TiMoS₄ in P-6m2 / DFT (LDA) (remark: doubtful) / electronic DOS in a window of about ±0.2 eV centered on the Fermi energy 0.199 states/eV per atom
CaCdF4 in P4/mmm, -0.8% biaxial strain in the (100) plane / revPBE / harmonic mean of the directional hole effective masses 2.005 m₀
titania-II in Pbcn, (100) plane strained biaxially by -0.75% / DFT-PBE / largest O–ligand distance in the first coordination shell 2.118 Å / lattice strain perpendicular to the (100) planes 0.763 %
MgFeF4 in Cmmm, -2.25% uniaxial strain along [001], other dimensions held / PET-OMat-S (machine-learned potential) / lowest ω_opt(Γ) (< 0 if imaginary) 29.08 cm-1
SnSiO₄ in P-3m1 / DFT-HSE06 / theoretical VBM–CBM gap 3.65 eV
silicon carbide in P6₃/mmc / DFT-PBEsol / bulk modulus K 200 GPa; vs measured: SiC (phase not stated): bulk modulus 213.1 GPa (ceramic, hot-pressed, sample density 3.177 g/cm3, ultrasonic)
HfSn₃O₈ in Cmmm / optB86b-vdW / atomic volume 11.0 Å³ per atom
rock-salt vanadium mononitride in Fm-3m / DFT-PBE / elastic constant C44 124.5 GPa / Poisson's ratio (Hill) 0.285 / longitudinal sound speed in the polycrystalline material 9.258 km/s / polycrystalline transverse sound velocity 5.074 km/s / θD^el 818.1 K; vs measured: Debye temperature 527 K (NaCl type, 298 K, diffraction, X-ray Debye-Waller factors); VN (Fm-3m): C44 133 GPa (film, line-focus acoustic microscopy), Poisson's ratio 0.256 (film, VRH average of measured elastic constants)